CuSn [P6_3/mmc, no. 194], lattice parameters set to AuSn values by GGA-PBEsol => avg. NN distance r_NN 2.820 angstrom, average Cu-site bond length (8 nearest neighbors) 2.839 angstrom
Sr2ScNbO6 [P4/mmm, no. 123] by RPBE => theoretical VBM–CBM gap 0.83 eV
8H-SiC, uniaxially strained by -1% along [1-100] by GLLB-SC => theoretical smallest direct gap 4.034 eV; vs measured: unstrained SiC (cubic, F-43m): smallest direct gap 6.0 eV (300 K)
B11 ZrAg [P4/nmm], -1% biaxial strain in the (100) plane by r2SCAN meta-GGA => mean atomic volume 19.8 Å3/atom; vs measured: unstrained ZrAg (P4/nmm): volume 19.85 Å³/atom (diffraction)
YSc4N5 [I4/m, no. 87] by HSE06 hybrid DFT => theoretical VBM–CBM gap 0.94 eV
TaVSe5 [Pm, no. 6], at a pressure of 6 GPa by PET-MAD-S 1.6+D3(BJ) (machine-learned potential) (remark: doubtful: it relaxed to a cell whose proportions differ from the given one's by over 8%) => mean atomic volume 21.8 Å3/atom
Ga2AlN3 [P3m1, no. 156], ordered, space group P3m1, 17% unlike pairs by HSEsol => theoretical smallest direct gap 3.658 eV; vs measured: Ga2AlN3 (alloy, P63mc): band gap 4.09 eV (film, photoluminescence peak)
InAl3N4 [Cm, no. 8] by GGA-PBEsol => effective mass of electrons 0.24 m₀
RuSi [P2_13, no. 198], lattice parameters set to CoSi values by PET-MAD-S 1.6 (machine-learned potential) (remark: without LO-TO splitting) => highest Γ-point phonon frequency 576 cm⁻¹
Li2W2O7 [P-1, no. 2], (001) biaxial strain, ε = +1% by r2SCAN meta-GGA => effective mass of electrons 3.57 m₀
W2MoSi6 [C2/m] by PET-OMAD-S (machine-learned potential) => mean atomic volume 13.3 Å3/atom
SnSi3C2Ge2 [Pm, no. 6] by r2SCAN meta-GGA => mean atomic volume 15.6 Å3/atom
cubic ZrOS by GGA-PBE => harmonic average of the effective mass of holes over crystal directions 0.655 m₀
CaGa2 [P6/mmm, no. 191], P6/mmm symmetry prior to optimization by DFT-LDA => mean atomic volume 20.4 Å3/atom
PbCaHf2O6 [P4/mmm], at 6 GPa by GGA-PBEsol => theoretical VBM–CBM gap 3.24 eV
Na2KS3 [Amm2, no. 38], +2.25% [100] uniaxial strain, lateral dimensions fixed by GGA-PBE => harmonic average of the effective mass of holes over crystal directions 1.446 m₀, energy relative to the unstrained structure 1.208 meV/atom, axial stress under uniaxial loading (tensile positive) 0.820 GPa
MgZn4S5 [R3m, no. 160], (0001) biaxial strain, ε = -1.5% by PBE+D3(BJ) => effective mass of electrons 0.19 m₀
rhombohedral BiFeO3, +1% [11-20] uniaxial strain, lateral dimensions fixed by GGA-PBE (remark: not the ground state) => density of electronic states g(E) within roughly 0.2 eV on either side of the Fermi level 0.606 states/eV per atom, spin polarisation of the electronic states near the Fermi level -57.98 %, maximum atom-resolved spin moment 3.392 μ_B, energy relative to the unstrained structure 0.518 meV/atom, axial stress under uniaxial loading (tensile positive) 1.793 GPa; vs measured: unstrained BiFeO3 (R3c): ordered moment 3.75 μB (for Fe)
ScInN2 [R-3m], +1.2% uniaxial strain along [1-100] by GGA-PBE => energy relative to the unstrained structure 1.515 meV/atom, axial stress under uniaxial loading (tensile positive) 3.417 GPa
InAlPAs [P3m1, no. 156], (0001) biaxial strain, ε = -0.8% by GGA-PBE => lowest ω_opt(Γ) (< 0 if imaginary) 65.77 cm⁻¹
SnHgSeTe [R3m] by DFT-LDA => enthalpy of formation -0.21 eV/atom
LiVS3 [R3c, no. 161], lattice parameters set to LiNbS3 values by GGA-PBE => theoretical VBM–CBM gap 0.54 eV
MgGeC2N4 [C2/m], on the lattice of MgSnC2N4 by HSE06@PBE => theoretical smallest direct gap 2.407 eV
InPN2 [Pmmn, no. 59] by rev-vdW-DF2 => density of electronic states g(E) within roughly 0.2 eV on either side of the Fermi level 0.136 states/eV per atom